[DFT-PBE] MgZn2O3 [Cmc21], -1.5% biaxial strain in the (001) plane: theoretical bandgap energy = 1.34 eV; vs measured: MgZn2O3 (alloy, P63mc): band gap = 3.99 eV (film, optical transmission)
[PBE+D3(BJ)-ATM] Pt2SnTe6 [P-3m1], -1% [1-100] uniaxial strain: theoretical bandgap energy = 0.00 eV
[DFT-PBEsol] SrPSe3 [P21/c], -1.5% (001) biaxial strain: theoretical bandgap energy = 2.10 eV
[DFT-PBE] SnCdSe2 [R-3m], using the SnHgSe2 cell parameters: theoretical bandgap energy = 0.00 eV
[RPBE] Sc2PBr [P4/mmm], external pressure of 8 GPa: theoretical bandgap energy = 0.00 eV
[DFT (LDA)] Ge2Si3C3Sn2 [P3m1], +1.5% biaxial strain in (0001), no Poisson relaxation: theoretical bandgap energy = 0.00 eV
[DFT (LDA)] SbB5N6 [P-6m2], using the AlB5N6 cell parameters: theoretical bandgap energy = 0.00 eV
[DFT (LDA)] PbPTe3, sheet: theoretical bandgap energy = 1.00 eV
[GLLB-SC] ordered Ga0.5Al0.5As [P3m1]: theoretical bandgap energy = 1.73 eV
[DFT-PBEsol] Ag2CuSn [P21/m], +1% biaxial strain in the (001) plane: theoretical bandgap energy = 0.00 eV
[DFT-PBE] GaTe, two-dimensional crystal: theoretical bandgap energy = 1.43 eV
[PW91] AuCu3Sn4 [P2/m], +0.5% (001) biaxial strain: theoretical bandgap energy = 0.00 eV